Simulation summary

rhombohedral barium cerate by PBEsol -> formation energy -3.26 eV per atom; vs experiment: BaCeO3 (Pnma): formation enthalpy -1690 kJ/mol (298.15 K, solution calorimetry in HCl + KI)
Pt4Sn (I4/m) by r2SCAN -> formation energy -0.23 eV per atom
tetragonal Ni₂Pd₂Pt₄Fe₁₁Mn (I4mm) by PET-OMat-S (machine-learned potential) -> formation energy -0.07 eV per atom
orthorhombic Al₅Ni₂RhCo₂ (Amm2) by PBEsol -> formation energy -0.72 eV per atom
monoclinic Ti₂Zr₃O₅ (C2/m) by OFR2 (remark: doubtful: it includes the strain energy of another functional's geometry) -> formation energy -2.60 eV per atom
cubic Cu₃ZnO₄ (Pm-3m) by SevenNet-l3i5 (machine-learned potential) -> formation energy -0.64 eV per atom
Zr8Sn2C4SbAs (Imm2) by r2SCAN -> formation energy -0.97 eV per atom
trigonal Al₂Mg₂S₂Se₃ (P-3m1), two-dimensional structure, 1L by LDA -> formation energy -1.15 eV per atom
Zr3Pt4As4 (I-42m) by PET-MAD-S 1.6 (machine-learned potential) -> formation energy -0.92 eV per atom
rhombohedral GaHgSbTe (R3m) by MS0 (remark: doubtful: it includes the strain energy of another functional's geometry) -> formation energy -0.19 eV per atom
tetragonal Al₂CuPtRu₂ (P4/mmm) by PET-MAD-S 1.6 (machine-learned potential) -> formation energy -0.46 eV per atom
La2VAsO8 (I-4m2) by PBEsol -> formation energy -2.71 eV per atom